* Pd3Nb2O8 (space group P-1, no. 2): vdW-DF-cx (remark: doubtful: it includes the strain energy of another functional's geometry) formation energy per atom -1.7 eV atom⁻¹
* In2GeO (space group R-3m, no. 166): PBEsol V/N 19 Å^3/atom
* B5N3P2 (space group Cm, no. 8): r²SCAN V/N 10 Å^3/atom
* Sr4Ti3O10 (space group I4/mmm, no. 139): PBEsol (remark: doubtful: two programs disagree under PBEsol) wavenumber of the lowest-lying optical phonon at the Brillouin zone centre (negative if imaginary) 42.28 cm^-1
* scheelite-type CaMoO4 (space group I41/a): RS-DDH theoretical band-gap energy 5.6 eV; vs expt.: band gap 4.76 eV (single crystal, optical absorption edge)
* In2MnCdF6 (space group Fm-3m, no. 225): PBEsol (remark: not the ground state) wavenumber of the lowest-lying optical phonon at the Brillouin zone centre (negative if imaginary) -74.66 cm^-1
* Zr2Ag3 (space group P4/nmm, no. 129), +2% biaxial strain in the (100) plane, other dimensions held: HSE06 D(E) averaged from about 0.2 eV below to about 0.2 eV above EF 0.508 states/eV per atom, energy relative to the unstrained structure 10.99 meV/atom, ⟨σ∥⟩ (tension positive) 4.320 GPa
* CdAu2Al (space group Cm, no. 8): PET-OMAD-S (machine-learned potential) formation energy per atom -0.2 eV atom⁻¹
* SrCaCdI6 (space group P312, no. 149): mBEEF (remark: doubtful: it includes the strain energy of another functional's geometry) formation energy per atom -1.6 eV atom⁻¹
* SnPb3Se3Te (space group R3m, no. 160): HSE06 (remark: without LO-TO splitting) ω_max(Γ) 159 cm^-1
* CaYB2O6 (space group R-3, no. 148), on the lattice of BaYB2O6: PBEsol (remark: without LO-TO splitting) ω_max(Γ) 1153 cm^-1
* MnMo3Co4 (space group I4/mmm, no. 139): r²SCAN theoretical band-gap energy 0.0 eV